Calculated properties

Crystal; Space group; Method; Formation energy from the elements [eV/atom]; measured
disodium selenate; Fddd; DFT-PBE; -1.37; formation enthalpy = -1066 kJ/mol (powder)